Simulation summary

| Formula | Space group | Case | Functional | Remark | Result | observed |
|---|---|---|---|---|---|---|
| tetragonal BaHf2O6Pb | P4/mmm | biaxial ε∥ = -1.6%, (001) plane | PBEsol | - | mh* (harmonic average over directions) 0.516 m₀; energy relative to the unstrained structure 9.841 meV atom⁻¹; mean in-plane stress σ∥ (positive = tensile) -6.981 GPa | - |
| Na2O | Fm-3m | - | PBEsol | doubtful | mh* (harmonic average over directions) 4.870 m₀ | - |
| hexagonal C2HfSi | P63mc | - | PBE | - | mh* (harmonic average over directions) 0.420 m₀ | - |
| tetragonal GeO3Ti | P4mm | - | r²SCAN+SOC | - | mh* (harmonic average over directions) 0.645 m₀ | - |
| cubic perovskite calcium titanate | - | at 6 GPa | LDA | - | mh* (harmonic average over directions) 1.073 m₀ | - |
| monoclinic ordered Sn0.75Si0.25O2 | P2 | - | PBEsol | doubtful | mh* (harmonic average over directions) 2.267 m₀ | - |
| monoclinic Al4GaN6Sc | Cm | - | rev-vdW-DF2 | doubtful | mh* (harmonic average over directions) 1.171 m₀ | - |
| monoclinic barium dititanate (BaTi2O5) | C2/m | biaxial ε∥ = -1.5%, (001) plane | r2SCAN | - | mh* (harmonic average over directions) 4.626 m₀ | - |
| ScAl3N4 | Cm | - | r2SCAN | - | mh* (harmonic average over directions) 2.740 m₀ | - |
| Al3P3N8 | R-3m | - | optB88-vdW | doubtful | mh* (harmonic average over directions) 0.734 m₀ | - |
| KPb2O6I | Fm-3m | - | PBE | doubtful | mh* (harmonic average over directions) 2.493 m₀ | - |
| orthorhombic ordered Sn0.5Si0.5O2 | Pmn21 | biaxial ε∥ = +0.5%, (001) plane | vdW-DF-C09 | - | mh* (harmonic average over directions) 2.009 m₀; energy relative to the unstrained structure 0.568 meV atom⁻¹; mean in-plane stress σ∥ (positive = tensile) 1.766 GPa | - |
| ordered MoS0.5Se1.5 | - | 2D sheet, -1.6% equibiaxial in-plane strain | r2SCAN | - | mh* (harmonic average over directions) 0.634 m₀; energy relative to the unstrained structure 8.228 meV atom⁻¹; avg. in-plane σ2D (tension > 0) -2.597 N/m | - |
| cubic BTO | - | uniaxially strained by +1% along [001] | LDA | doubtful: the differences between the cells may be largely numerical noise or rounding | mh* (harmonic average over directions) 1.073 m₀ | - |
| Ga3SeS2 | C2/m | -0.8% biaxial strain in the (010) plane | r²SCAN+rVV10 | - | mh* (harmonic average over directions) 0.350 m₀ | - |
| Ti5SiN8 | F-43m | +1% biaxial strain in the (001) plane | mBJ | - | mh* (harmonic average over directions) 0.813 m₀ | - |
| orthorhombic Cd3MgS2Se2 | Amm2 | - | PBE+D3(BJ) | - | mh* (harmonic average over directions) 0.311 m₀ | - |
| InGa7Te3Se5 | P3m1 | +1.12% shear strain between [11-20] and [0001] | PBE+D3(BJ) | doubtful: the gap is so narrow that the bands may be inverted | mh* (harmonic average over directions) 0.108 m₀ | - |
| trigonal Al3Ga5S2Se6 | P3m1 | - | LDA | - | mh* (harmonic average over directions) 0.308 m₀ | - |
| monoclinic H2KO3PS | Cm | (010) biaxial strain, ε∥ = +1%, ε⊥ = 0 | GLLB-SC | doubtful | mh* (harmonic average over directions) 8.459 m₀ | - |
| MnO2 | P42nm | at 8 GPa | PBE | - | mh* (harmonic average over directions) 1.975 m₀; largest local magnetic moment (spin contribution) 2.170 Bohr magnetons | MnO2 (P42/mnm) at ambient pressure: ordered moment = 2.34 μB (for Mn) |
| LaLu5Al2O12 | Cm | - | r2SCAN | doubtful | mh* (harmonic average over directions) 2.100 m₀ | - |
| ZrSi4C5 | R3m | - | GFN1-xTB (tight binding) | doubtful | mh* (harmonic average over directions) 1.260 m₀ | - |
| rhombohedral Cd3SSe2 | R3 | biaxial ε∥ = +2%, (0001) plane | GLLB-SC | - | mh* (harmonic average over directions) 0.309 m₀ | - |
| trigonal Al2GaN4Y | P3m1 | - | PBE | - | mh* (harmonic average over directions) 0.886 m₀ | - |
| hexagonal boron nitride | - | - | LDA | doubtful | mh* (harmonic average over directions) 0.954 m₀ | - |
| monoclinic GaN6Sc4Y | Cm | - | rSCAN | - | mh* (harmonic average over directions) 0.403 m₀ | - |
| In2GaSe3 | - | sheet, +1% uniaxial strain along a shortest lattice vector | WC | - | mh* (harmonic average over directions) 2.843 m₀ | - |
| cubic LAO | - | uniaxially strained by -1.5% along [110] | PBE+D3 | doubtful | mh* (harmonic average over directions) 0.910 m₀ | - |
| trigonal GeMg4O8Sn | P3m1 | - | PBE | - | mh* (harmonic average over directions) 5.001 m₀ | - |
| baddeleyite-type hafnia | - | +5.4% shear deformation between [001] and [010] | PBE | doubtful | mh* (harmonic average over directions) 2.598 m₀ | - |
| anticotunnite caesium sulfide | - | - | mBJ | doubtful | mh* (harmonic average over directions) 2.190 m₀ | - |